When trigonal tantalum(IV) sulfide (TaS₂) [P3̄m1] (on the lattice of HfS2) is calculated with r2SCAN+rVV10, the calculated band gap is 0.0 eV.
We ran HSE06@PBE on an ultrathin sheet of hafnium(IV) selenide (HfSe₂) and found that its calculated band gap is 1.2 eV.
We ran PBE on monoclinic Sn₇ZnO₈ [Cm] and found that its calculated band gap is 0.4 eV.
When trigonal Bi₂InN₃ [P3̄m1] is calculated with HSE06, the calculated band gap is 0.0 eV.
When rhombohedral YSc₃GaN₅ [R3m] is calculated with PBE, the calculated band gap is 0.4 eV.
When MgZn2S3 [P3m1] is calculated with PBEsol, the calculated band gap is 2.4 eV.
We ran MS2 on tetragonal ordered Zr₀.₂₅Ti₀.₇₅Se₂ [P4̄m2] and found that its calculated band gap is 0.0 eV.
When trigonal CdZn₂S₂Te [P3m1] (-1% biaxial strain in the (11-20) plane) is calculated with PBEsol, the calculated band gap is 0.0 eV.
When rhombohedral Hg₂AsI [R3̄m] is calculated with MS2, the calculated band gap is 0.0 eV.
When orthorhombic AgGaOS [Pmm2] (-3.6% biaxial strain in the (010) plane, other dimensions held) is calculated with PBEsol, the calculated band gap is 0.0 eV.
When orthorhombic ordered Hf₀.₇₅Ti₀.₂₅O₂ [C222] is calculated with PBE, the calculated band gap is 3.0 eV.
Experimentally, MoSSe (P3m1) has an optical gap of 1.78 eV (film, 1 layer, 0 K, photoluminescence of the neutral exciton). We ran PBE0@PBE on trigonal MoSSe [P3̄m1] (P-3m1 order with 10% unlike pairs) and found that its calculated band gap is 1.7 eV.